{"formula": "BiDyO3", "sg": "R3c, No. 161", "xc": "a switching path (energies and Berry phases in r²SCAN)", "ideal switching field [MV/cm]": 19.2}
{"formula": "AgCa2", "sg": "Pnma, No. 62", "xc": "r²SCAN+rVV10", "net magnetic moment [μB per atom]": 0.00}
{"formula": "delafossite LuAgO2", "sg": "R-3m, No. 166", "xc": "r²SCAN+rVV10", "formation energy [eV per atom]": -2.50}
{"formula": "CsV3O6(SeO3)2", "sg": "P63", "xc": "r²SCAN", "static dielectric constant": 11.4}
{"formula": "La2NBr2Cl", "sg": "Ibam, No. 72", "xc": "r²SCAN", "volume [Å³ per atom]": 26.2}
{"formula": "NaH", "sg": "P6_3/mmc, No. 194", "xc": "r²SCAN", "volume [Å³ per atom]": 13.7, "experimental value": "NaH (Fm-3m): volume 14.53 Å³/atom (diffraction)"}
{"formula": "NaSi2P3", "sg": "Cmc21", "xc": "HSE06, on the structure from r²SCAN+rVV10, of the electrons alone, at long wavelengths", "refractive index in HSE06": 2.887, "birefringence in HSE06": 0.182}
{"formula": "GeNF", "sg": "Pca2_1, No. 29", "xc": "r²SCAN+D4", "formation energy [eV per atom]": -1.23}
{"formula": "GeSe2O6", "sg": "Pa-3, No. 205", "xc": "HSE06", "calculated least direct gap [eV]": 5.82, "experimental value": "GeSe2O6 (P21/c): band gap 5.27 eV (powder, optical diffuse reflectance)"}
{"formula": "1T-TiSe2", "xc": "r²SCAN, for the best-conducting or the mean polarisation", "energy of the lowest plasmon for the best-conducting or the mean polarisation [eV]": 7.05}
{"formula": "PbHfO3", "sg": "R3c", "xc": "r²SCAN", "density [g/cm³]": 10.11, "energy above competing phases [meV/atom]": 18, "cohesive energy [eV/atom]": 6.30}
{"formula": "InNi4Nd", "sg": "F-43m, No. 216", "xc": "r²SCAN", "volume [Å³ per atom]": 14.8}
{"formula": "Au3AgSc", "sg": "Cm, No. 8", "xc": "r²SCAN", "net magnetic moment [μB per atom]": 0.00}
{"formula": "NbTi2NaS6", "sg": "P-31m, No. 162", "xc": "r²SCAN+rVV10", "formation energy [eV per atom]": -1.46}
{"formula": "Cu2SO4", "sg": "Fddd", "xc": "r²SCAN+D4", "formation energy [eV per atom]": -0.99, "experimental value": "formation enthalpy -748 kJ/mol (298.15 K)"}
{"formula": "Li2B3N3I2", "sg": "P321, No. 150", "xc": "rev-vdW-DF2", "density [g/cm³]": 3.17, "energy above competing phases [meV/atom]": 29}